Simulation summary

According to r2SCAN+rVV10, a (010) slab of Cs₄K₄CrO₅(N₃)₃F (P1) (nonmagnetic calculation) (remark: perhaps lowered by a distortion) has a surface energy of 0.3 J/m2.
According to G0W0 from HSE06 with spin-orbit coupling, BiSnTe₃ (R3̄) (start: HSE06) has a margin of the class by G0W0 of 0.30 eV and an inversion energy by G0W0 (negative if inverted) of 0.30 eV.
At the r2SCAN+rVV10 level, K₅AgO₂S (P4/mmm) shows a net moment of 0.0 μB/atom.
According to r2SCAN+rVV10, Ag₂FeSbC₂O₄F₁₂ (Cm) has a gain of the lowest order found, collinear or not, over the try's own of 0.0 meV per magnetic atom, a gain of a non-collinear order with the crystal held of 0.0 meV per magnetic atom, a gain of a non-collinear order over the lowest collinear one of 0.0 meV per magnetic atom, a gain of a non-coplanar order over the lowest flat or collinear one of 0.0 meV per magnetic atom, a lead of the lowest order, collinear or not, over parallel spins of 0.0 meV per magnetic atom and a magnetisation with spins free to turn of 0.17 T.
According to r2SCAN+rVV10, ZnRuF₇ (C2/m) has a density of 4.42 g/cm³, an energy above competing phases of 6 meV/atom and a cohesive energy of 3.78 eV/atom.
At the r²SCAN level, MgRu₅ (C2/m) shows a density of 10.00 g/cm³, an energy above competing phases of 76 meV/atom, a cohesive energy of 5.49 eV/atom and a states at Fermi level of 0.74 per eV per atom.
According to r2SCAN+U, Ba₂ZrMoO₆ (I4/mmm) has an energy of formation of -3.2 eV/atom.
At the r²SCAN level, NiP₂Se₇ (C2) shows a volume of 28 Å³/atom.
According to r2SCAN+rVV10, VAu3 (Pm-3m) has a density of 15.84 g/cm³, a cohesive energy of 4.09 eV/atom and a states at Fermi level of 0.655 per eV per atom.
According to r²SCAN, TiNi₅Ge (I4/mmm) has a density of 8.59 g/cm³, an energy above competing phases of 19 meV/atom, a cohesive energy of 4.92 eV/atom and a states at Fermi level of 0.40 per eV per atom.
According to r2SCAN+U, MgMn₅Ti(PO₄)₆ (P1) has a bulk modulus of 99 GPa.
At the r2SCAN+U level, Li₂CuO₂ (C2/m) shows a volume of 9 Å³/atom. Experimentally, Li2CuO2 (Immm) has a volume of 9.62 Å³/atom (diffraction).
At the r²SCAN level, Ag₂ZnRuO₄ (P2/m) shows a largest atomic moment of 1.11 μB, a magnetisation of 0.00 T and a lead of parallel spins over the best other order of -20 meV per magnetic atom.
According to r2SCAN+U, LaMnF₆ (C2/c) has a volume of 12 Å³/atom.
At the r²SCAN level, Zr₃BN₅ (C2/m) shows a density of 5.53 g/cm³, an energy above competing phases of 86 meV/atom and a cohesive energy of 6.87 eV/atom.
According to r2SCAN+U, BaLa₂MnO₆ (Cmcm) has a density of 6.13 g/cm³.
According to r²SCAN, LiNd₂OsO₆ (P2₁/c) has a density of 7.96 g/cm³ and an energy above competing phases of -38 meV/atom.
At the r²SCAN level, Fe₁₈C₅ (P312) shows an energy of formation of 0.2 eV/atom.
According to r2SCAN+rVV10, MgScCl₄ (P2/m) has a volume of 23 Å³/atom.
According to r²SCAN, BiSi2O4 (C2) has a volume of 17 Å³/atom.
According to r2SCAN+rVV10, Tl2Sb4Te (R-3m) has an energy of formation of -0.1 eV/atom.
At the r²SCAN level, Na₂Mg₃Pb₂ (P4₂/mcm) shows a net moment of 0.0 μB/atom.
At the r²SCAN level, Ta₃B (R3̄c) shows an energy of formation of -0.1 eV/atom.
At the r²SCAN level, Ir2Zn3Sn5 (P1) shows a density of 8.84 g/cm³, an energy above competing phases of 161 meV/atom, a cohesive energy of 3.55 eV/atom and a states at Fermi level of 0.36 per eV per atom.
According to r²SCAN, YCoHfN₃ (Pnma) has an energy of formation of -1.2 eV/atom.
According to r²SCAN, WRu₂₇Si₂₆ (Pm3̄m) has a centre of the filled Ru d states of -3.93 eV.
At the r2SCAN+U level, La₅Cr₅O₁₄ (C2/c) shows a shear modulus of 84 GPa and a Young's modulus of 216 GPa.
According to r2SCAN+rVV10, BiGeRuO7 (P21) has a net moment of 0.0 μB/atom.
According to r2SCAN+rVV10, Y2ZrGeTe6 (R-3m) has an energy of formation of -1.1 eV/atom.
According to r²SCAN, SrNi₅Si₃ (Cmcm) has a bulk modulus of 143 GPa.
According to r²SCAN, Ca₃TiOS₄ (C2/m) has a net moment of 0.0 μB/atom.
According to r2SCAN+rVV10, InAlSe2S (I41/amd) has an energy of formation of -0.9 eV/atom.